First-principles data

Formula, Space group, Functional, Result, lab value
trigonal Ba1 Cd2 Sb2, "P-3m1, #164", r²SCANh, volume 32.6 Å3/atom, -
tetragonal Ba1 Cu1 F1 Se1, "P4/nmm, #129", DD-RSH-CAM with spin-orbit coupling, calculated DD-RSH-CAM minimum direct gap minus fundamental gap 0.00 eV, -
rhombohedral F6 Sb1 Tl1, "R-3, #148", PBE0, volume 18.0 Å3/atom, -
monoclinic Ag1 Br1 Te2, "C2, #5", HSE06, calculated energy band gap 1.47 eV, -
tetragonal Cs1 P1 Zn1, "P4/nmm, #129", r²SCAN+rVV10, volume 25.8 Å3/atom, -
monoclinic Cl1 Fe1 H1 O1, "Cc, #9", r²SCAN+U, enthalpy of formation -1.26 eV per atom, -
CsNp2O7, P21, r²SCAN, ρ 6.61 g/cc; energy above the convex hull of competing phases 18 meV/atom; E_coh 5.65 eV per atom, -
rhombohedral Co1 Cr1 O3, "R-3, #148", r²SCAN+U, ρ 5.79 g/cc, -
monoclinic O9 Ti4 Tl2, "C2/m, #12", r²SCAN, volume 14.0 Å3/atom, volume 13.78 Å³/atom (diffraction)
hexagonal Cl1 Lu1 Te1, "P6_3mc, #186", PBE, magnetization M 0.00 μB/atom, -
KIO3, R3c, HSE06, calculated energy band gap 4.34 eV, "KIO3 (P1): optical gap 4.02 eV (single crystal, 298 K, optical absorption edge)"
Cs2TeS3, Pnma, r²SCANh, calculated minimum direct band gap 3.34 eV; calculated band gap in the presence of spin-orbit coupling 3.33 eV; ρ 3.13 g/cc; energy above the convex hull of competing phases 26 meV/atom, -
monoclinic Mn3 Na1 O6 Sb1, "C2, #5", r²SCAN+U, volume 12.4 Å3/atom, -
monoclinic ordered UAs0.5P0.5, "C2/c, #15", r²SCAN+rVV10, volume 23.7 Å3/atom, -
Nb5Cu4Si4, I4/m, PBE, magnetization M 0.00 μB/atom, -
rhombohedral N2 Sc1 V1, "R-3m, #166", r²SCAN, ρ 5.14 g/cc; energy above the convex hull of competing phases 53 meV/atom; E_coh 6.28 eV per atom, -